Task: estimate the DFT (PBEsol) result for Zr substituting for Ca in Ca2Pd3Ge (space group R-3m) (25% Zr).
Answer: electronic DOS in a window of about ±0.4 eV centered on the Fermi energy 0.513 states/eV per atom

When WS2 (R3m) is measured, the electron affinity is 3.62 eV (film, 1 layer, inverse photoemission with UPS).
Q: What does rev-vdW-DF2 give for a two-dimensional structure of tungstenite (tungsten disulfide) (space group P6₃/mmc, hexagonal) (1 layer thick)?
A: The electron affinity (EA) is 4.04 eV.

Q: What does DFT (PBE) give for La4BiSb (space group I4mm)?
A: The bulk elastic modulus is 49 GPa.

Q: What does PBE+D3(BJ) give for a sheet of HfTiN2Cl2 (space group Pmm2) (1 layer) (remark: doubtful)?
A: The ionization potential is 6.00 eV.

Q: What does DFT (PBEsol) give for a (101) film of PtS (about 9 Å thick, with O for the outermost S)?
A: The electron affinity (EA) is 5.05 eV.

Q: What does GLLB-SC give for the (010) surface of SnGeTe2 (space group Cm) (4.3 Å film)?
A: The calculated minimum direct energy gap is 1.163 eV.

Task: estimate the DFT (PBEsol) result for F substituting for O in rutile-type ZrO2 (space group P42/mnm) (under +1% of biaxial strain in the (001) plane, 6.25% F).
Answer: a-axis lattice constant 4.902 Å, unit-cell edge length c 3.235 Å, ⟨d⟩ from the doped site to its 3 NNs 2.270 Å and relative change in mean atomic volume 0.373 %

Q: What does rev-vdW-DF2 give for a sheet of BAs (space group P63/mmc) (1 layer)?
A: The average nearest-neighbour interatomic distance is 1.956 Å, the distance between the outermost atomic planes is 0.000 Å and the a-axis lattice constant is 3.387 Å.

Q: What does DFT (PBEsol) give for a neutral Si vacancy (site 2 of 7) in SnSi7 (space group Pm) (under -1% of biaxial strain in the (001) plane ({10-10} on the underlying hexagonal axes), 32-atom cell)?
A: The average nearest-neighbor outward relaxation at the defect site is -0.564 Å and the largest atomic shift in the host crystal is 2.013 Å.

When GeSe (Pnma) is measured, the electron affinity is 4.27 eV (ionisation energy less the band gap).
Q: What does HSE06@PBE give for a two-dimensional structure of α-germanium selenide (2-layer-thick film)?
A: The electron affinity (EA) is 3.31 eV.

Q: What does DFT (PBEsol) give for a (110) slab of beta-brass (CuZn) (space group Pm3̄m, cubic) (10.3 Å thin film)?
A: The γ_surf is 1.38 J m⁻².

Q: What does DFT (PBEsol) give for HfCoB (space group P6̄2m, hexagonal)?
A: The ΔHf is -0.73 eV/atom.

Q: What does PET-MAD-S 1.6 (machine-learned potential) give for a (100)-oriented Ba₂CdAs₂ surface (space group Cmc2₁, orthorhombic) (4.6 Å thin film)?
A: The γ_surf is 0.60 J m⁻².

Task: estimate the r2SCAN meta-GGA result for Mn2Fe2Pt5Ni7 (space group P2).
Answer: net magnetization 1.35 Bohr magnetons per atom

Q: What does SevenNet-l3i5 (machine-learned potential) give for a neutral vacant nitrogen site (Va(N)) in ordered Sc₀.₅Ga₀.₅N (space group R3̄m, rhombohedral) (28-atom supercell under +1% (0001) biaxial strain ({111} of the parent cubic lattice), pure-element chemical potentials)?
A: The energy of formation is 2.76 eV.

Q: What does DFT (PBEsol) give for a (010)-oriented TiNbSi₄ surface (space group Amm2, orthorhombic) (5.3 Å thin film)?
A: The average nearest-neighbour interatomic distance is 2.484 Å, the film thickness (nucleus to nucleus) is 3.793 Å and the smallest interatomic separation is 2.390 Å.

Q: What does DFT (PBE) give for a (001)-oriented Co₄Cu surface (space group Immm, orthorhombic) (12.2 Å thin film)?
A: The E_vac − EF is 4.01 eV.

Task: estimate the PET-MAD-S 1.6 (machine-learned potential) result for a (112̄0)-oriented CSi₇ surface (space group P3m1, trigonal) (9.1 Å thin film).
Answer: γ_surf 0.96 J m⁻²

Q: What does DFT (PBE) give for a (112̄0) slab of nickeline (nickel arsenide) (space group P6₃/mmc, hexagonal) (5.5 Å thin film)?
A: The E_vac − EF is 4.81 eV.

Q: What does r2SCAN meta-GGA give for TaW2MoN4 (space group Amm2)?
A: The a-axis lattice constant is 2.879 Å, the lattice constant b is 5.764 Å and the unit-cell edge length c is 9.995 Å.

Q: What does DFT (PBEsol) give for R8 germanium?
A: The a-axis lattice constant is 9.858 Å and the unit-cell edge length c is 5.867 Å.

Task: estimate the DFT (PBE) result for a thin film exposing the (110) face of titanium dioxide (thickness ~8 Å, Se replacing the outermost O atoms).
Answer: electronic DOS in a window of about ±0.2 eV centered on the Fermi energy 0.587 states/eV per atom, spin polarisation of the electronic states near the Fermi level 59.96 % and maximum local spin moment 0.450 Bohr magnetons

Q: What does DFT (PBEsol) give for CoNiSe4 (space group P2/m)?
A: The ΔHf is -0.34 eV/atom.

Task: estimate the PET-OMat-S (machine-learned potential) result for tellurium-site antimony (Sb(Te)) (3-fold site) in a sheet of GeBi₂Te₄ (on 1 of 16 sublattice sites).
Answer: energy of substitution 0.72 eV

Task: estimate the DFT (PBE) result for a (110)-oriented FePt₂Ni surface (space group P4/mmm, tetragonal) (7.7 Å thin film).
Answer: net magnetization 1.11 Bohr magnetons per atom

Task: estimate the r2SCAN meta-GGA result for a neutral copper interstitial defect (Cuᵢ) in α-quartz germanium dioxide (supercell of 27 atoms, under germanium-rich conditions) (remark: doubtful: it includes the strain energy of another functional's geometry).
Answer: energy of formation 2.88 eV

Q: What does MACE-MPA-0 (machine-learned potential) give for a (112̄0)-oriented Al₂NP surface (space group R3m, rhombohedral) (8.7 Å thin film)?
A: The γ_surf is 0.62 J m⁻².

Task: estimate the DFT (PBEsol) result for nitrogen-site carbon (C(N)) (site 8 of 8) in ordered Si₂.₅Ge₀.₅N₄ (space group Pm, monoclinic) (12.5% C substitution).
Answer: net spin magnetization integrated over the cell 0.989 Bohr magnetons and maximum local spin moment 0.219 Bohr magnetons

Q: What does PBE+D3(BJ) give for a neutral vacant sulfur site (Va(S)) (site 1 of 4) in Mo₃ReS₈ (space group Pmm2, orthorhombic) (24-atom simulation cell)?
A: The average nearest-neighbor outward relaxation at the defect site is -0.019 Å and the largest atomic shift in the host crystal is 0.039 Å.

Q: What does DFT (PBEsol) give for Sr₂TiTaO₆ (space group P4/mmm, tetragonal)?
A: The a-axis lattice constant is 3.966 Å and the unit-cell edge length c is 7.940 Å.

Experiment gives Ti3C2Ge (P63/mmc) a = 3.08, c = 17.76 Å (MAX phase).
Q: What does r2SCAN meta-GGA give for Ti3C2Ge (space group P63/mmc)?
A: The a-axis lattice constant is 3.093 Å and the unit-cell edge length c is 17.82 Å.

Q: What does DFT (PBEsol) give for a (110)-oriented body-centered cubic niobium surface (9.3 Å thin film)?
A: The electronic DOS in a window of about ±0.2 eV centered on the Fermi energy is 1.284 states/eV per atom.